First-principles data

Task: estimate the PET-OMat-S (machine-learned potential) result for IrCu11 (P-62m) (under biaxial strain of +1.5% in the (11-20) plane).
Answer: V/N 12.3 Å^3/atom

Task: estimate the DFT-PBEsol result for ZrAu2 (Cmmm).
Answer: volumetric mass density 14.91 g/cm3, avg. NN distance r_NN 2.751 Å, unit cell dimension a 4.677 Å, lattice parameter b 8.090 Å, unit cell dimension c 2.856 Å and Zr-site bond length averaged over the 14 nearest neighbours 3.025 Å

Q: What does TM give for HfSnW2O10 (Cm)?
A: The calculated bandgap is 0.63 eV.

Q: What does HSE03 give for perovskite rubidium calcium hydride (under biaxial strain of +2.4% in the (001) plane, other dimensions fixed) (remark: doubtful)?
A: The harmonic mean of the directional hole effective masses is 4.441 mₑ.

As measured, C3H20Cl2N2O5Pt (P-1) at ambient pressure has a volume of 9.32 Å³/atom (150 K, diffraction).
Task: estimate the MACE-MPA-0+D3(BJ) (machine-learned potential) result for C3H20Cl2N2O5Pt (P-1) (at p = 2 GPa).
Answer: V/N 8.6 Å^3/atom

Q: What does mTASK give for V3ZrS8 (R-3m)?
A: The mean density of states in a window of roughly ±0.4 eV centred on E_F is 0.365 states/eV per atom, the electron spin polarization in an energy window around E_F is 89.11 % and the largest on-site spin moment is 1.486 μB.

Task: estimate the DFT-PBEsol result for Ga2B3N3P2 (I-4m2) (at p = 6 GPa).
Answer: ΔV/V_0 -3.056 %

Task: estimate the WC result for MoRh8 (I4/mmm).
Answer: mean density of states in a window of roughly ±0.2 eV centred on E_F 1.010 states/eV per atom